Calculated properties

InPS4 (I-4), start: r²SCAN / GW (G0W0 from r2SCAN) / theoretical band gap 3.9 eV [experiment: band gap = 3.44 eV]